Calculated properties

WReGa (space group P4/nmm)
functional: vdW-DF-cx
mean atomic volume: 15 Å³/atom

KCdVO4 (space group Cmcm)
functional: DFT (r2SCAN)
mean atomic volume: 15 Å³/atom
measured: KCdVO4 (P21/c): volume 15.03 Å³/atom (293 K, diffraction)